Computed values

According to HSE06 hybrid DFT, Hf3Si3N8 [C2, #5] has a computed largest gap near EF of 2.948 eV and a computed ε(lowest unoccupied) − ε(highest occupied) of 2.948 eV.

At the HSE06 hybrid DFT level, Sc-site Ti (Ti_Sc) in scandium vanadate [C2/c, #15] (1 in every 4 substituted) (remark: doubtful) shows a computed largest gap near EF of 1.892 eV. Experiment gives undoped ScVO4 (I41/amd) an optical gap of 3.49 eV (77 K, lowest band of the luminescence excitation spectrum).